DFT results

Q: What does r2SCAN give for SrCuBi (space group P-6m2)?
A: The average DOS within approximately ±0.4 eV of the Fermi level is 0.227 states/eV per atom.

Q: What does PBEsol give for orthorhombic Zr3Mn3Ir3Si2Ge (space group Imm2, #44)?
A: The hole effective mass (harmonic mean over directions) is 0.319 mₑ, the modulus of rigidity (Hill average) is 82.90 GPa, the polycrystalline Young's modulus (Hill) is 221.7 GPa, the highest phonon frequency at q = 0 for the cell used in the calculation is 319.7 cm^-1, the alloy formation enthalpy from the F-43m parent compounds ZrMnIrGe and ZrMnIrSi is -0.815 meV/atom and the Voigt-Reuss-Hill Poisson ratio ν_VRH is 0.337.

Task: estimate the rev-vdW-DF2 result for a sheet of GeBi2Se4 (space group R3m) (1 layer) (remark: doubtful).
Answer: work function 5.1 eV

Task: estimate the r²SCAN+D3(BJ) result for an ultrathin sheet of rhombohedral Ga2SeS (space group R3m, #160) (2 ML) (remark: doubtful).
Answer: conduction band minimum below the vacuum level 4.0 eV

Q: What does MACE-MPA-0 (machine-learned potential) give for monoclinic Cd2Hg2ZnSe3S2 (space group Cm, #8)?
A: The compression modulus is 45 GPa.

Task: estimate the MACE-MPA-0 (machine-learned potential) result for orthorhombic Gd2Ni8SiGe (space group Immm, #71).
Answer: compression modulus 151 GPa

Q: What does r2SCAN give for a neutral missing Si atom (site 1 of 7) in monoclinic Si7Ge2Sn5 (space group Cm, #8) (supercell of 42 atoms) (remark: doubtful)?
A: The total magnetic moment per cell is 0.488 μ_B and the maximum spin magnetic moment on a single atom is 0.070 μ_B.

Task: estimate the MS-B86bl result for tetragonal Fe9Co2Pt (space group P4/mmm, #123).
Answer: average DOS within approximately ±0.4 eV of the Fermi level 0.545 states/eV per atom, electron spin polarization in an energy window around E_F -23.49 % and maximum spin magnetic moment on a single atom 2.810 μ_B

Q: What does HSE06 give for a (11-20)-oriented hexagonal Mn2AsSb surface (space group P-6m2, #187) (d_slab = 7.5 Å)?
A: The computed energy gap is 0.0 eV.

Task: estimate the MS-PBEl result for Pt replacing Co in tetragonal FeCoAl2 (space group P4/mmm, #123) (1/8 substitution).
Answer: average DOS within approximately ±0.4 eV of the Fermi level 0.695 states/eV per atom, total magnetic moment per cell 0.002 μ_B and maximum spin magnetic moment on a single atom 0.012 μ_B

Task: estimate the r2SCAN result for the (110) surface of Sc5RuAl4 (space group P4/mmm) (4.7 Å film).
Answer: γ_surf 1.5 J m⁻²

Task: estimate the r2SCAN result for trigonal YSnSbO6 (space group P-31m, #162).
Answer: D_calc 5.917 g cm⁻³, mean nearest-neighbor separation 2.049 Å, cell length a 5.299 Å, length of lattice vector c 9.819 Å and mean interatomic distance between yttrium and its 3 nearest neighbouring atoms 2.182 Å

Task: estimate the HSE06 result for a (001)-oriented orthorhombic TaPt2Pd surface (space group Pmmn, #59) (d_slab = 14.5 Å).
Answer: computed energy gap 0.0 eV

Task: estimate the r²SCAN+D3(BJ) result for NbTeSe (space group Cm).
Answer: cell volume per atom 25 Å^3/atom

Task: estimate the HISS result for a (11-20)-oriented rhombohedral PdZnF6 surface (space group R-3, #148) (d_slab = 7.5 Å).
Answer: computed minimum vertical band gap 3.376 eV

Q: What does HSE06 give for the (110) surface of Mg2Sc2Cu (space group I4/mmm) (9.2 Å film)?
A: The computed energy gap is 0.0 eV.

Q: What does PET-MAD-S 1.6 (machine-learned potential) give for Sb substituting for Ge (next to 3 Ge and 1 Si) in SiGe (space group Cmc21) (1 in 18)?
A: The substitution energy is 0.4 eV.

Q: What does HSE06 give for a (0001)-oriented trigonal ScPd2In2 surface (space group P-3m1, #164) (d_slab = 16.4 Å) (remark: doubtful)?
A: The work function is 4.0 eV.

Q: What does SG4 give for monoclinic La4RuAu (space group C2/c, #15)?
A: The average DOS within approximately ±0.4 eV of the Fermi level is 1.093 states/eV per atom.

Task: estimate the HSE12 result for ZnTe (space group C222).
Answer: strong-absorption onset (α = 10 μm⁻¹) 2.958 eV, spectral reflectance at 589 nm 30.61 %, index of refraction at 589 nm 3.474, k at 589 nm 0.105, index of refraction at 193 nm 1.507 and k at 193 nm 2.465
In experiments on ZnTe (F-43m), the refractive index is 2.79 (at 1000 nm, 298 K).

Q: What does TASK give for tetragonal MgIn4Ga4 (space group I4/mmm, #139)?
A: The average DOS within approximately ±0.4 eV of the Fermi level is 0.359 states/eV per atom.

Q: What does HSE06 give for InNbO4 (space group C2/c)?
A: The cell volume per atom is 12 Å^3/atom.
In the lab, InNbO4 (P2/c) shows a volume of 11.96 Å³/atom (diffraction).

Q: What does PBEsol give for N replacing O (site 2 of 4) in tetragonal Sr4Cr3O10 (space group I4/mmm, #139) (N doping level: 10%) (remark: not the ground state)?
A: The average DOS within approximately ±0.4 eV of the Fermi level is 0.403 states/eV per atom, the electron spin polarization in an energy window around E_F is 64.50 %, the total magnetic moment per cell is 4.723 μ_B and the maximum spin magnetic moment on a single atom is 1.657 μ_B.

Q: What does PET-OMat-S (machine-learned potential) give for tetragonal SrPtAgGa2 (space group P4/nmm, #129)?
A: The min. optical phonon freq. at Γ (imag. as negative) is 42.34 cm^-1.